LaFeAsO (P4/nmm) was studied in r2SCAN (remark: without LO-TO splitting), where its highest-frequency Γ mode without LO–TO splitting equals 436 cm^-1. In the lab, LaFeAsO (P4/nmm) shows a highest zone-centre phonon of 438 cm⁻¹ (powder, far-infrared reflectivity).
Within r2SCAN, rippite (KNbSi2O7) (remark: without LO-TO splitting) is found to have a highest-frequency Γ mode without LO–TO splitting of 1221 cm^-1.
Within r2SCAN+rVV10, CsYZnSe3 (Cmcm) (remark: without LO-TO splitting) is found to have a highest-frequency Γ mode without LO–TO splitting of 240 cm^-1.
Within r2SCAN, Ga2SnO4 (Ama2) (remark: without LO-TO splitting) is found to have a highest-frequency Γ mode without LO–TO splitting of 798 cm^-1.